## monoclinic IrSeI in C2/m, #12
r2SCAN+rVV10 results
E_f: -0.23 eV/atom

## cubic Lu₃Cu₃Sb₄ in I4̄3d, #220
r2SCAN results
net spin moment: 0.00 μB per atom

## MgNiTi2O6 in R3
r2SCAN+U results
density: 4.48 g/cm^3
energy relative to competing phases: -3 meV per atom

## CaFe2O2Se2 in P21/c, transition: Néel
r2SCAN linear response results
Curie-Weiss temperature from linear response: -1567 K
magnon bandwidth from linear-response theory: 186 meV
magnon velocity from linear response: 61.4 km/s

## monoclinic Cs₂NaTmO₃ in C2/m, #12
r2SCAN results
density: 5.45 g/cm^3
energy relative to competing phases: 115 meV per atom

## tetragonal La₂Cu₂In in P4/mbm, #127
PBE results
net spin moment: 0.00 μB per atom

## hexagonal Mn (manganese) in P6/mmm, #191
PBE results
V/N: 11.1 Å3/atom
experiment: Mn (I-43m): volume 12.21 Å³/atom (298 K, diffraction)

## orthorhombic Na₃Tc₂PdAs₃ in Cmme, #67
r2SCAN results
remark: the magnetic order is undecided
max. atomic moment: 0.50 μB
spontaneous magnetization: 0.00 T
absolute spin polarisation at the Fermi level: 0.0 %
energy of the lowest non-ferromagnetic order relative to the ferromagnetic state: -1 meV per magnetic atom

## orthorhombic ScCrB₃ in Cmcm, #63, no spin
r2SCAN results
V/N: 9.2 Å3/atom

## monoclinic Cd₂Mn₃Fe₂S₈ in Cm, #8
r2SCAN+rVV10 results
density: 3.83 g/cm^3
energy relative to competing phases: 65 meV per atom
E_coh per atom: 3.94 eV/atom

## tetragonal ScNi₂B₂ in I4/mmm, #139
r2SCAN+rVV10 results
Ni d-band mismatch vs. Pd (occupied states): 0.44 eV

## hexagonal KAuSe in P6̄m2, #187
r2SCAN+rVV10 results
net spin moment: 0.00 μB per atom

## triclinic Pb₂GeC₁₂F₆ in P1, #1
r2SCAN results
density: 4.70 g/cm^3
energy relative to competing phases: 35 meV per atom
E_coh per atom: 6.08 eV/atom
DOS(E_F): 0.00 per eV per atom

## orthorhombic Tl₃VO₄ (thallium(I) orthovanadate) in Imm2, #44
r2SCAN results
density: 7.68 g/cm^3
energy relative to competing phases: -35 meV per atom
E_coh per atom: 4.45 eV/atom

## tetragonal Ta₂W₆HgAs in P4/nmm, #129
the learned potential PET-MAD, at its own relaxed structure and not DFT's results
MLIP equilibrium volume V_0: 18.12 Å3/atom
MLIP formation energy of the MLIP-relaxed structure: -0.078 eV/atom
energy above the convex hull after relaxation with a machine-learned potential alone: 78 meV per atom

## tetragonal Li₂MnOS in P4/mmm, #123
r2SCAN results
V/N: 12.1 Å3/atom

## cubic Sr₂FeSiO₆ in Fm3̄m, #225
PBE+U results
max. atomic moment: 3.92 μB
spontaneous magnetization: 0.61 T
absolute spin polarisation at the Fermi level: 83 %
energy of the lowest non-ferromagnetic order relative to the ferromagnetic state: 16 meV per magnetic atom

## tetragonal LiTaN₂ in I4₁/amd, #141
r2SCAN results
density: 8.92 g/cm^3
energy relative to competing phases: -92 meV per atom
E_coh per atom: 6.05 eV/atom

## tetragonal Zr₅Co₄Sb₅ in I4̄m2, #119
r2SCAN results
net spin moment: 0.00 μB per atom

## orthorhombic LiBaBi in Pnma, #62
r2SCAN results
net spin moment: 0.00 μB per atom

## monoclinic OsAsSe in P2₁/c, #14
r2SCAN results
V/N: 17.8 Å3/atom

## Ca(OH)Cl·5H2O in C2
r2SCAN results
E_f: -1.29 eV/atom

## AlF3 in Fd-3m
PBE results
net spin moment: 0.00 μB per atom

## C15 CaNi₂
r2SCAN results
remark: the magnetic order is undecided
max. atomic moment: 0.25 μB
spontaneous magnetization: 0.10 T
absolute spin polarisation at the Fermi level: 16 %
energy of the lowest non-ferromagnetic order relative to the ferromagnetic state: 3 meV per magnetic atom

## orthorhombic Be₃AsP in I2₁2₁2₁, #24
diffusion Monte Carlo on cohesion (with LDA's fixed nodes, against r2SCAN) results
DMC correction to the cohesive energy: -0.27 eV/atom

## orthorhombic NaC₉ in Cmmm, #65
r2SCAN+rVV10 results
V/N: 10.6 Å3/atom

## trigonal BaFeBO₄ in P31c, #159
r2SCAN+U results
E_f: -2.53 eV/atom

## Tl2ZnSiSe4 in I-42m
HSE06 results
computed E_g (direct): 1.02 eV

## monoclinic CaV₂O₅ in C2/c, #15
a test of r2SCAN's magnetic order (no splitting calculated) results
mean AM spin splitting at the HSE06 level: 0.000 eV

## SrAgPb in P-6m2
r2SCAN results
density: 7.77 g/cm^3
E_coh per atom: 2.99 eV/atom
DOS(E_F): 0.22 per eV per atom

## monoclinic LiRuF₄ in P2₁/c, #14
r2SCAN results
density: 4.57 g/cm^3
energy relative to competing phases: 34 meV per atom
E_coh per atom: 4.21 eV/atom

## trigonal La₂CCl₂ in P3̄m1, #164
r2SCAN+D4 results
E_f: -1.68 eV/atom